Simulation summary

Crystal	Symmetry	Case	expt.	Functional	Remark	ΔEf [eV/atom]
PtPd2NiSi3Ge	Pm	-	-	DFT-PBE	doubtful: it includes the strain energy of another functional's geometry	-0.50
GeSi₂C₂Sn	P3m1	-	-	DFT-PBEsol	-	0.38
Al₄ZnMgO₈	F-43m	-	-	SevenNet-l3i5 (machine-learned potential)	-	-2.81
Ti₂SrBaO₆	R3m	-	-	DFT-r2SCAN	-	-3.43
Pb3Sn2Se5	C2/m	-	-	DFT-PBEsol	-	-0.50
MoFeAl	I4mm	-	-	MACE-MPA-0 (machine-learned potential)	-	-0.19
Bi₂Sb₄TeSe₈	-	2D slab	-	DFT-PBE	doubtful: it includes the strain energy of another functional's geometry	-0.27
TiAg3	Pm-3m	-	-	DFT-PBEsol	-	0.21
GaBNP	Pmn2₁	-	-	SCAN	doubtful: it includes the strain energy of another functional's geometry	-0.47
InTlP₂S₇	C2	-	-	DFT-PBEsol	doubtful: it includes the strain energy of another functional's geometry	-0.36
NbLiO₃	C2/m	-	NbLiO3 (rhombohedral, R3c): formation enthalpy -1342 kJ/mol (powder, 298 K, oxide melt solution calorimetry with thermochemical cycle)	DFT-PBE	doubtful: it includes the strain energy of another functional's geometry	-2.49
NbTaAg₂O₆	C2	-	-	SevenNet-0 (machine-learned potential)	-	-1.92
WTaO₄	Pmmm	-	-	DFT (LDA)	-	-2.76
WMoTe4	Pmn21	-	-	DFT (LDA)	doubtful: it includes the strain energy of another functional's geometry	-0.12
Ga₂AlIn₃P₅As	P1	-	-	DFT (LDA)	doubtful: it includes the strain energy of another functional's geometry	-0.30
ordered InTe₀.₅Se₀.₅	P3m1	2D slab, 1 layer	-	PET-MAD-S 1.6+D3(BJ) (machine-learned potential)	-	-0.48
Tl₈C₄Te₂SeS	R3m	-	-	DFT-PBEsol	-	0.86
In4GaAs2Sb3	R3m	-	-	DFT-PBE	doubtful: it includes the strain energy of another functional's geometry	-0.15
RbCs₃Cl₂Br₂	I4/mmm	-	-	PBE+D3	-	-2.06
L12 ZrIr3	Pm-3m	-	-	PET-OMat-S (machine-learned potential)	-	-0.75
SnPb3Se2Te2	C2/m	-	-	DFT-PBE	doubtful: it includes the strain energy of another functional's geometry	-0.42
CoMg₄O₅	R-3m	-	-	DFT-PBEsol	-	-2.38
NiCoHfSi₂	I-4m2	-	-	DFT-PBEsol	-	-0.80
4H-SnS₂	-	-	SnS2 (berndtite, P-3m1): formation enthalpy -40 kcal/mol	PBE+D3(BJ)	-	-0.55